Within LDA, vanadium sulfide (V3S2) (I4/mmm) (under an applied pressure of 6 GPa) is found to have a density of states N(E) averaged over approximately E_F ± 0.2 eV of 0.660 states/eV per atom.
Within PBEsol, hexagonal NbB2 is found to have a density of states N(E) averaged over approximately E_F ± 0.2 eV of 0.332 states/eV per atom and a ⟨v_F⟩ of 8.356 10⁵ m/s.
Within HSE06, lanthanum magnesium nitride (La3MgN) (P4/mmm) (using the La3ZnN cell parameters) is found to have a density of states N(E) averaged over approximately E_F ± 0.2 eV of 0.734 states/eV per atom.
PtGeSi (Imm2) was studied in PBEsol, where its density of states N(E) averaged over approximately E_F ± 0.2 eV equals 0.404 states/eV per atom and its ⟨v_F⟩ equals 8.605 10⁵ m/s.
L21 HfNi2Ga (using the TiNi2Ga cell parameters) was studied in MS-B86bl, where its density of states N(E) averaged over approximately E_F ± 0.2 eV equals 0.654 states/eV per atom, its ⟨v_F⟩ equals 3.649 10⁵ m/s and its largest local spin magnetic moment μ_spin equals 0.000 Bohr magnetons.
hafnium titanium phosphide (HfTi3P2) (I4mm) was studied in TM, where its density of states N(E) averaged over approximately E_F ± 0.2 eV equals 0.539 states/eV per atom.
sodium iron oxide (Na2FeO2) (P-3m1) was studied in TASK (remark: not the ground state), where its density of states N(E) averaged over approximately E_F ± 0.2 eV equals 0.373 states/eV per atom, its electron spin polarization in an energy window around E_F equals -82.32 % and its largest local spin magnetic moment μ_spin equals 4.103 Bohr magnetons.
GeSi5C2 (R3m) was studied in rev-vdW-DF2, where its density of states N(E) averaged over approximately E_F ± 0.2 eV equals 0.154 states/eV per atom.
Within PBEsol, C54-TiSi2 (biaxially strained by -1% in the (010) plane) is found to have a density of states N(E) averaged over approximately E_F ± 0.2 eV of 0.358 states/eV per atom, a polarization-averaged intraband plasma energy of 5.174 eV, an orientation-averaged ρλ product of 12.18 10⁻¹⁶ Ω m², an E_strain of 4.078 meV atom⁻¹ and an average in-plane normal stress (+ tensile, − compressive) of -4.918 GPa. In experiments on unstrained TiSi2 (Fddd), the plasma energy is 4.2 eV (Drude fit to optical constants).
Sr3CoO6 (C2/m) (on the lattice of Ba3CoO6) was studied in r2SCAN (remark: doubtful: two programs disagree under PBEsol), where its density of states N(E) averaged over approximately E_F ± 0.2 eV equals 0.409 states/eV per atom.
Cr2AlB (P63/mmc) (+1.6% uniaxial strain along [11-20], other dimensions held) was studied in HLE17, where its density of states N(E) averaged over approximately E_F ± 0.2 eV equals 0.867 states/eV per atom.
magnesium lanthanum gallium nitride (MgLa2GaN) (P4/mmm) was studied in HSE06, where its density of states N(E) averaged over approximately E_F ± 0.2 eV equals 0.202 states/eV per atom, its Voigt–Reuss–Hill shear modulus equals 50.69 GPa, its E_VRH equals 124.2 GPa, its c11 equals 155.0 GPa, its c12 equals 28.15 GPa and its c13 equals 51.14 GPa.
Within HSE06, ZrVW4 (F-43m) (on the lattice of ZrNbW4) is found to have a density of states N(E) averaged over approximately E_F ± 0.2 eV of 0.434 states/eV per atom.
Within MS2, Ti3Pd3GeSi2 (P-62m) is found to have a density of states N(E) averaged over approximately E_F ± 0.2 eV of 0.509 states/eV per atom.
Cu3In2 intermetallic (P-3m1) (using the Ag3In2 cell parameters) was studied in MS1, where its density of states N(E) averaged over approximately E_F ± 0.2 eV equals 0.297 states/eV per atom.
Within r2SCAN, magnesium scandium titanium nitride (MgScTi2N) (P4/mmm) is found to have a density of states N(E) averaged over approximately E_F ± 0.2 eV of 0.595 states/eV per atom, a polarization-averaged intraband plasma energy of 3.497 eV, an intraband plasma frequency ω_p (E ∥ ab) of 3.434 eV, a bare c-axis plasma frequency ω_p,c of 3.621 eV, an orientation-averaged ρλ product of 14.34 10⁻¹⁶ Ω m² and a ρ_0λ within the basal plane of 14.52 10⁻¹⁶ Ω m².
NbCdI4 (C2/m) (on the lattice of VCdI4) was studied in LDA, where its density of states N(E) averaged over approximately E_F ± 0.2 eV equals 1.018 states/eV per atom.
Within HSE06, La2Y2PSbBi2 (P2/m) (biaxially strained by -2.4% in the (100) plane) is found to have a density of states N(E) averaged over approximately E_F ± 0.2 eV of 0.092 states/eV per atom, an E_strain of 11.91 meV atom⁻¹ and an average in-plane normal stress (+ tensile, − compressive) of -2.590 GPa.
Within MVS, Y2Mn2CoRuGe4 (C222) is found to have a density of states N(E) averaged over approximately E_F ± 0.2 eV of 0.522 states/eV per atom, an electron spin polarization in an energy window around E_F of -25.16 % and a largest local spin magnetic moment μ_spin of 3.576 Bohr magnetons.
InGa3P2Bi2 (Amm2) was studied in TPSS, where its density of states N(E) averaged over approximately E_F ± 0.2 eV equals 0.076 states/eV per atom.
Within HSE06, SrMg2AuGa intermetallic (I4mm) is found to have a density of states N(E) averaged over approximately E_F ± 0.2 eV of 0.547 states/eV per atom.
CuNiO2 (C2/m) (-1% biaxial strain in the (001) plane) was studied in PBEsol, where its density of states N(E) averaged over approximately E_F ± 0.2 eV equals 0.324 states/eV per atom, its ⟨v_F⟩ equals 2.493 10⁵ m/s, its electron spin polarization in an energy window around E_F equals 82.33 %, its largest local spin magnetic moment μ_spin equals 1.077 Bohr magnetons, its E_strain equals 1.344 meV atom⁻¹ and its average in-plane normal stress (+ tensile, − compressive) equals -2.297 GPa.
NbNiPt intermetallic (C2/c) (biaxially strained by +1.5% in the (001) plane) was studied in r2SCAN+SOC, where its density of states N(E) averaged over approximately E_F ± 0.2 eV equals 0.688 states/eV per atom.
LaAu intermetallic (Cmcm) was studied in vdW-DF, where its density of states N(E) averaged over approximately E_F ± 0.2 eV equals 0.818 states/eV per atom and its ⟨v_F⟩ equals 4.222 10⁵ m/s.